- Ta3MoFe2 (space group P4/mmm): r2SCAN (remark: metallic, and in good metals electrons carry most of the heat) B/G 2.85, speed of sound (longitudinal) 4.85 km s⁻¹, sound velocity vT (shear mode) 2.37 km s⁻¹, average sound velocity 2.66 km s⁻¹, Debye temperature (ΘD) 320 K, glass limit of κ_lat 0.87 W/(m·K)
- Th7Co3 (space group P6_3mc, #186): r2SCAN (remark: metallic, and in good metals electrons carry most of the heat) B/G 3.24, speed of sound (longitudinal) 2.97 km s⁻¹, sound velocity vT (shear mode) 1.39 km s⁻¹, average sound velocity 1.56 km s⁻¹, Debye temperature (ΘD) 159 K, glass limit of κ_lat 0.37 W/(m·K)
- IrInGe (space group P4/nmm, #129): r2SCAN (remark: metallic, and in good metals electrons carry most of the heat) B/G 5.55, speed of sound (longitudinal) 3.93 km s⁻¹, sound velocity vT (shear mode) 1.50 km s⁻¹, average sound velocity 1.70 km s⁻¹, Debye temperature (ΘD) 189 K, glass limit of κ_lat 0.54 W/(m·K)
- Ti2V4O9 (space group P-3c1, #165): r2SCAN+U B/G 2.18, speed of sound (longitudinal) 8.41 km s⁻¹, sound velocity vT (shear mode) 4.49 km s⁻¹, average sound velocity 5.01 km s⁻¹, Debye temperature (ΘD) 686 K, glass limit of κ_lat 2.0 W/(m·K)
- NaSeH (space group R3m): r2SCAN B/G 2.52, speed of sound (longitudinal) 3.22 km s⁻¹, sound velocity vT (shear mode) 1.64 km s⁻¹, average sound velocity 1.84 km s⁻¹, Debye temperature (ΘD) 204 K, glass limit of κ_lat 0.50 W/(m·K)
- CsLaFeZr6Cl18 (space group P-31c, #163): r2SCAN+rVV10 B/G 1.95, speed of sound (longitudinal) 3.23 km s⁻¹, sound velocity vT (shear mode) 1.78 km s⁻¹, average sound velocity 1.98 km s⁻¹, Debye temperature (ΘD) 197 K, glass limit of κ_lat 0.42 W/(m·K)
- Ba4Mn2O7 (space group Cmce, #64): r2SCAN+U B/G 2.01, speed of sound (longitudinal) 5.11 km s⁻¹, sound velocity vT (shear mode) 2.79 km s⁻¹, average sound velocity 3.11 km s⁻¹, Debye temperature (ΘD) 366 K, glass limit of κ_lat 0.92 W/(m·K)
- ZrTiNi2 (space group P21/m): r2SCAN (remark: metallic, and in good metals electrons carry most of the heat) B/G 4.27, speed of sound (longitudinal) 5.35 km s⁻¹, sound velocity vT (shear mode) 2.26 km s⁻¹, average sound velocity 2.56 km s⁻¹, Debye temperature (ΘD) 308 K, glass limit of κ_lat 0.90 W/(m·K)
- Cd2FeGeO4 (space group P1): r2SCAN+U B/G 2.63, speed of sound (longitudinal) 4.56 km s⁻¹, sound velocity vT (shear mode) 2.29 km s⁻¹, average sound velocity 2.57 km s⁻¹, Debye temperature (ΘD) 320 K, glass limit of κ_lat 0.89 W/(m·K)
- Ti4ZnGeN2 (space group P-6m2, #187): r2SCAN (remark: metallic, and in good metals electrons carry most of the heat) B/G 1.60, speed of sound (longitudinal) 7.25 km s⁻¹, sound velocity vT (shear mode) 4.24 km s⁻¹, average sound velocity 4.70 km s⁻¹, Debye temperature (ΘD) 597 K, glass limit of κ_lat 1.6 W/(m·K)
- KAgCO3 (space group Pcca): r2SCAN B/G 2.26, speed of sound (longitudinal) 3.96 km s⁻¹, sound velocity vT (shear mode) 2.09 km s⁻¹, average sound velocity 2.34 km s⁻¹, Debye temperature (ΘD) 286 K, glass limit of κ_lat 0.77 W/(m·K)
- Mg3Pd4Sb (space group R-3m, #166): r2SCAN (remark: metallic, and in good metals electrons carry most of the heat) B/G 2.83, speed of sound (longitudinal) 4.57 km s⁻¹, sound velocity vT (shear mode) 2.24 km s⁻¹, average sound velocity 2.52 km s⁻¹, Debye temperature (ΘD) 295 K, glass limit of κ_lat 0.78 W/(m·K)
- La2Pt6GeB (space group I4mm, #107): r2SCAN (remark: metallic, and in good metals electrons carry most of the heat) B/G 3.02, speed of sound (longitudinal) 3.98 km s⁻¹, sound velocity vT (shear mode) 1.91 km s⁻¹, average sound velocity 2.14 km s⁻¹, Debye temperature (ΘD) 243 K, glass limit of κ_lat 0.63 W/(m·K)
- V4Cr3Co (space group Pmmm, #47): r2SCAN (remark: metallic, and in good metals electrons carry most of the heat) B/G 1.58, speed of sound (longitudinal) 5.98 km s⁻¹, sound velocity vT (shear mode) 3.50 km s⁻¹, average sound velocity 3.88 km s⁻¹, Debye temperature (ΘD) 499 K, glass limit of κ_lat 1.3 W/(m·K)
- barium hexafluorophosphate (space group P1, #1): r2SCAN+rVV10 B/G 2.25, speed of sound (longitudinal) 3.01 km s⁻¹, sound velocity vT (shear mode) 1.59 km s⁻¹, average sound velocity 1.78 km s⁻¹, Debye temperature (ΘD) 224 K, glass limit of κ_lat 0.62 W/(m·K)
- NbVS4 (space group Pm, #6): r2SCAN+rVV10 B/G 1.62, speed of sound (longitudinal) 4.71 km s⁻¹, sound velocity vT (shear mode) 2.74 km s⁻¹, average sound velocity 3.04 km s⁻¹, Debye temperature (ΘD) 341 K, glass limit of κ_lat 0.80 W/(m·K)
- Hf2TaFe3 (space group P4/mmm): r2SCAN (remark: metallic, and in good metals electrons carry most of the heat) B/G 2.21, speed of sound (longitudinal) 4.66 km s⁻¹, sound velocity vT (shear mode) 2.48 km s⁻¹, average sound velocity 2.77 km s⁻¹, Debye temperature (ΘD) 334 K, glass limit of κ_lat 0.88 W/(m·K)
- ScCoC (space group P4_2/mmc, #131): r2SCAN (remark: metallic, and in good metals electrons carry most of the heat) B/G 2.05, speed of sound (longitudinal) 7.13 km s⁻¹, sound velocity vT (shear mode) 3.88 km s⁻¹, average sound velocity 4.33 km s⁻¹, Debye temperature (ΘD) 548 K, glass limit of κ_lat 1.5 W/(m·K)
- double perovskite Ca2CoReO6: r2SCAN+U B/G 2.38, speed of sound (longitudinal) 6.25 km s⁻¹, sound velocity vT (shear mode) 3.24 km s⁻¹, average sound velocity 3.63 km s⁻¹, Debye temperature (ΘD) 478 K, glass limit of κ_lat 1.4 W/(m·K)
- SrNi2(PO4)2 (space group P-1, #2): r2SCAN+U B/G 1.89, speed of sound (longitudinal) 5.92 km s⁻¹, sound velocity vT (shear mode) 3.30 km s⁻¹, average sound velocity 3.67 km s⁻¹, Debye temperature (ΘD) 484 K, glass limit of κ_lat 1.4 W/(m·K)
- Mg2In9Ga (space group P4/mmm, #123): r2SCAN (remark: metallic, and in good metals electrons carry most of the heat) B/G 6.47, speed of sound (longitudinal) 2.87 km s⁻¹, sound velocity vT (shear mode) 1.03 km s⁻¹, average sound velocity 1.17 km s⁻¹, Debye temperature (ΘD) 120 K, glass limit of κ_lat 0.33 W/(m·K)
- NbV3Mo2 (space group P4/mmm, #123): r2SCAN (remark: metallic, and in good metals electrons carry most of the heat) B/G 6.24, speed of sound (longitudinal) 5.59 km s⁻¹, sound velocity vT (shear mode) 2.03 km s⁻¹, average sound velocity 2.31 km s⁻¹, Debye temperature (ΘD) 280 K, glass limit of κ_lat 0.89 W/(m·K)
- Ag2Cr2GeS6 (space group C2/m, #12): r2SCAN B/G 2.46, speed of sound (longitudinal) 3.87 km s⁻¹, sound velocity vT (shear mode) 1.99 km s⁻¹, average sound velocity 2.23 km s⁻¹, Debye temperature (ΘD) 241 K, glass limit of κ_lat 0.58 W/(m·K)
- Zr(C2O4)(OH)2 (space group C2/c): r2SCAN B/G 2.18, speed of sound (longitudinal) 5.65 km s⁻¹, sound velocity vT (shear mode) 3.02 km s⁻¹, average sound velocity 3.37 km s⁻¹, Debye temperature (ΘD) 463 K, glass limit of κ_lat 1.4 W/(m·K)
- Pr3Au3Bi4 (space group I-43d, #220): r2SCAN+rVV10 B/G 1.96, speed of sound (longitudinal) 3.38 km s⁻¹, sound velocity vT (shear mode) 1.86 km s⁻¹, average sound velocity 2.08 km s⁻¹, Debye temperature (ΘD) 206 K, glass limit of κ_lat 0.44 W/(m·K)
- La-4310 (space group I4/mmm, #139): r2SCAN+U (remark: metallic, and in good metals electrons carry most of the heat) B/G 1.93, speed of sound (longitudinal) 6.48 km s⁻¹, sound velocity vT (shear mode) 3.59 km s⁻¹, average sound velocity 4.00 km s⁻¹, Debye temperature (ΘD) 518 K, glass limit of κ_lat 1.4 W/(m·K) [experiment: La4Ni3O10 (trilayer Ruddlesden-Popper, monoclinic P21/a, P21/c): Debye temperature 450 K (single crystal, calorimetric, low-temperature heat capacity fit)]
- Ni3Ti3Te2O16 (space group Cm, #8): r2SCAN+U B/G 2.07, speed of sound (longitudinal) 6.30 km s⁻¹, sound velocity vT (shear mode) 3.41 km s⁻¹, average sound velocity 3.81 km s⁻¹, Debye temperature (ΘD) 503 K, glass limit of κ_lat 1.4 W/(m·K)
- ZrAu2Zn (space group Pmmn, #59): r2SCAN (remark: metallic, and in good metals electrons carry most of the heat) B/G 6.69, speed of sound (longitudinal) 3.64 km s⁻¹, sound velocity vT (shear mode) 1.29 km s⁻¹, average sound velocity 1.46 km s⁻¹, Debye temperature (ΘD) 167 K, glass limit of κ_lat 0.51 W/(m·K)
- CeNi4Si (space group Cmmm): r2SCAN (remark: metallic, and in good metals electrons carry most of the heat) B/G 2.53, speed of sound (longitudinal) 5.59 km s⁻¹, sound velocity vT (shear mode) 2.85 km s⁻¹, average sound velocity 3.19 km s⁻¹, Debye temperature (ΘD) 398 K, glass limit of κ_lat 1.1 W/(m·K)
- SrPdTeO6 (space group P312, #149): r2SCAN B/G 2.18, speed of sound (longitudinal) 5.57 km s⁻¹, sound velocity vT (shear mode) 2.97 km s⁻¹, average sound velocity 3.32 km s⁻¹, Debye temperature (ΘD) 409 K, glass limit of κ_lat 1.1 W/(m·K)
- Li2Sr6Cr2ON8 (space group P-1, #2): r2SCAN B/G 1.77, speed of sound (longitudinal) 5.68 km s⁻¹, sound velocity vT (shear mode) 3.22 km s⁻¹, average sound velocity 3.58 km s⁻¹, Debye temperature (ΘD) 432 K, glass limit of κ_lat 1.1 W/(m·K)
- Zr2InSb3 (space group P-4m2, #115): r2SCAN (remark: metallic, and in good metals electrons carry most of the heat) B/G 1.74, speed of sound (longitudinal) 4.61 km s⁻¹, sound velocity vT (shear mode) 2.63 km s⁻¹, average sound velocity 2.92 km s⁻¹, Debye temperature (ΘD) 302 K, glass limit of κ_lat 0.66 W/(m·K)